Computed values

Compound	Space group	Case	experiment	Functional	Remark	Result
La2AuGe	Fm-3m	(110) surface, 10.5 Å film	-	optPBE-vdW	-	computed energy gap 0.00 eV
BaBiSb (barium bismuth antimonide)	C2/c	-	-	rev-vdW-DF2	-	computed energy gap 0.00 eV
Ti2GaGe3 (titanium gallium germanide)	-	(010)-oriented film, about 11 Å thick (on the ordered crystal's own axes)	-	GGA-PBEsol	-	electron work function 4.55 eV
BaCaCoWO6	F-43m	-	-	HSE03	-	maximum local spin moment 2.731 Bohr magnetons
SnGe2	I41/amd	-	-	r²SCAN	-	a-axis length 4.226 Å; c-axis length 18.01 Å; calculated density 5.450 g/cm³; average distance from each atom to its closest neighbor 2.554 Å; minimum pair distance r_min (H atoms omitted) 2.514 Å
Nb12InSb3	Pmmm	-	-	DFT-LDA	-	N(E) within ~0.4 eV of EF 1.005 states/eV per atom
YCuAs2	C2/m	neutral Cu interstitial, 32-atom cell	-	r²SCAN	-	greatest distance moved by any host atom 0.173 Å
SrPb2O2Cl2	C2/m	-	-	revTPSS	-	computed energy gap 2.43 eV
A15 niobium-three-tin	Pm-3n	point defect Y_Nb, 1 in 24	-	AM05	-	N(E) within ~0.4 eV of EF 1.137 states/eV per atom
Ru2CoNi	P-6m2	(11-20) surface, 5.2 Å film	-	HSE	doubtful	electron work function 4.38 eV
Ir4Rh intermetallic	R-3m	(10-11) slab, 7.0 Å film	-	vdW-DF-C09	-	electron work function 4.95 eV
Ge4Si	C2/m	-	-	GGA-PBEsol	-	heat of formation 0.01 eV atom⁻¹
rock-salt stannous telluride	-	-	shear modulus 19.7 GPa (ultrasonic pulse echo), Young's modulus 51.2 GPa (ultrasonic pulse echo), Poisson's ratio 0.267 (isotropic average of measured elastic constants)	r2SCAN+rVV10	-	modulus of rigidity (Hill average) 32.18 GPa; E_Hill 78.52 GPa; Poisson's ratio (Voigt–Reuss–Hill average) 0.220
Mg3Y3Ir2Au	P-62m	-	-	r2SCAN+SOC	doubtful: it includes the strain energy of another functional's geometry	heat of formation -0.72 eV atom⁻¹
CsNa2Bi	Pmmn	neutral Cs vacancy, 32-atom cell	-	HSE	-	computed width of the largest electronic gap close to EF 0.508 eV; computed E_gap (HOMO-LUMO) 0.000 eV
Fe5CoPd3Pt intermetallic	Pmm2	-	-	PET-OMat-S (machine-learned potential)	-	S-wave velocity of the polycrystalline material 2.130 km/s; Debye temperature derived from elastic moduli 299.2 K
Ag2GaAlO4	I-4	-	-	DFT-LDA	-	V/N 12.5 Å³/atom
Zr2Ta2WC5	C2/m	Si substituting for C (next to 3 Ta and 3 Zr), 1 in 15	-	r²SCAN	-	a-axis length 5.609 Å; cell parameter along the b axis 3.238 Å; c-axis length 13.33 Å; mean distance between the dopant and its 6 nearest neighbours 2.478 Å; change in cell volume per atom 3.303 %
NaBaHgBi	F-43m	neutral Hg vacancy, 32-atom cell, from the pure elements	-	PET-MAD-S 1.6 (machine-learned potential)	-	formation energy 0.14 eV
SrMgGaGe2 (strontium magnesium gallium germanide)	I-4m2	(100) slab, 4.3 Å film	-	r²SCAN	doubtful: it includes the strain energy of another functional's geometry	surface energy 0.81 J m-2
ordered W0.5Mo0.5STe	P2/m	two-dimensional crystal, 1 layer	-	r2SCAN+D3(BJ)	doubtful	ionization potential (IP) 4.47 eV
2H-niobium(IV) selenide	-	-	-	r²SCAN	-	N(E) within ~0.4 eV of EF 0.705 states/eV per atom
aluminium orthovanadate (AlVO4)	P2/c	point defect Li_i×, 24-atom cell, from the pure elements	-	r²SCAN	-	formation energy -1.85 eV
RhNi2Al3	P4/mmm	Ag substituting for Ni, 1 in 8	-	HSE	-	substitution energy E_sub 1.74 eV